First-principles data

We ran r2SCAN on the (201) face of TaNb6In (Pm-3, No. 200) and found that its E_vac − E_F is 4.06 eV.

When ScHf3S6 (C2/m) is calculated with PBEsol, the V/N is 19.4 Å^3/atom.

We ran r2SCAN on ZrPdGa2 (Cmcm, No. 63) and found that its average vacancy-set energy is 1.10 eV.

When YZn3P3 (P63/mmc) is calculated with DD-RSH-CAM with spin-orbit coupling, the theoretical lowest direct band-to-band transition energy minus band gap in DD-RSH-CAM is 1.21 eV.

We ran r2SCAN+rVV10 on BeCdSn2As4 (I-4, No. 82) and found that its area-weighted mean surface energy from the Wulff construction is 0.813 J m-2, its relative area of the most exposed facet family in the Wulff construction is 33 %, its flatness of the equilibrium crystal habit is 1, its crystal elongation from the Wulff construction is 1.08, its degree of sphericity of the equilibrium crystal habit is 0.96 and its E_form (5 nm NP) is -0.038 eV per atom.

When ZnHfF6 (R-3, No. 148) is calculated with DD-r2SCANH with spin-orbit coupling, the lowest direct band-to-band transition energy minus band gap in DD-r2SCANH is 0.44 eV.

When Ti2Si2O7 (C2/m, No. 12) is calculated with r2SCAN+rVV10, the crystal density is 3.63 g/cm³, the energy relative to competing phases is 45 meV per atom and the cohesive energy E_c is 6.68 eV per atom.

We ran r2SCAN on La5B2N6 (C2/m, No. 12) (face: (1 0 0)) and found that its minimum surface energy among terminations of the (100) plane is 0.92 J m-2 and its Φ_(100) (most stable termination) is 2.14 eV.

We ran r2SCAN on the (150) face of LaCu4Si2 (Cmmm, No. 65) and found that its E_vac − E_F is 3.92 eV.

When hexagonal Al4SiC4 is calculated with r2SCANh, the theoretical E_g is 2.03 eV. Experiment gives it a band gap of 2.5 eV (hexagonal wurtzite-type Al4SiC4, phase modulated spectroscopic ellipsometry).

When Cs2TaNiS4 (C2/c, No. 15) is calculated with r2SCAN+rVV10, the V/N is 29.8 Å^3/atom.

When Bi7Ge8SbTe20 (P3m1) is calculated with r2SCAN+D4, the net spin moment is 0.00 μB per atom.

We ran r2SCAN on the (120) face of NpRuGa2 (P21/m, No. 11) and found that its r2SCAN E_ads(H2O, molecular) is -0.85 eV.

We ran HSE06 on spinel ZnGa2O4 (Fd-3m, No. 227) and found that its theoretical E_g is 4.39 eV.

We ran r2SCAN on Sr3TlN (C2/m, No. 12) and found that its largest atomic magnetic moment is 0.37 μ_B, its saturation magnetization is 0.00 T, its abs((N_↑ − N_↓)/(N_↑ + N_↓)) at E_F is 0.00 % and its energy advantage of parallel spin alignment over the best alternative arrangement is -58 meV per magnetic atom.

When La24Al7MoO48 (Cm, No. 8) is calculated with PBEsol, the crystal density is 5.95 g/cm³ and the energy relative to competing phases is 63 meV per atom.

We ran PBEsol on the (101) face of ZrPdSi (Pnma, No. 62) and found that its surface formation energy is 2.34 J m-2.

When stannite Cu2CdSiTe4 is calculated with the study of doping limits (r2SCAN+rVV10, against HSE06's band edges), the n-type Fermi-level limit below E_C is 0.77 eV, the p-type doping limit relative to the valence band maximum is -0.09 eV and the larger of the n-type and p-type doping limits is 0.77 eV.

We ran r2SCAN+rVV10 on the neutral point defect V_Se in Na6Sn2Se7 (C2/c, No. 15) (Se-rich) and found that its defect formation enthalpy ΔH_f is 1.00 eV.

We ran r2SCAN on the (321) face of Mg4PdGa (I422, No. 97) and found that its surface formation energy is 0.95 J m-2.

We ran r2SCAN on the (221) face of HfZn (Pm-3m, No. 221) and found that its surface formation energy is 2.10 J m-2.

When the (213) face of Ag2CdGeTe4 (I-4, No. 82) is calculated with r2SCAN+rVV10 (remark: may be polar), the surface formation energy is 0.46 J m-2.

When the point defect H_i in In2AsP (P-4m2, No. 115) is calculated with r2SCAN+rVV10, against HSE06's band edges, the formation energy of H_i⁺ at the VBM is 0.92 eV.

When tetragonal AgInS2 (gap: HSE06, wavelength: 589, thickness: 500) is calculated with an independent-particle absorption spectrum (r2SCAN, shifted to HSE06's gap), the theoretical optical absorption edge minus bandgap is 0.11 eV, the index of refraction at 589 nm is 2.66 and the birefringence Δn at 589 nm is 0.122. Experimentally, it has a refractive index of 2.5 (chalcopyrite).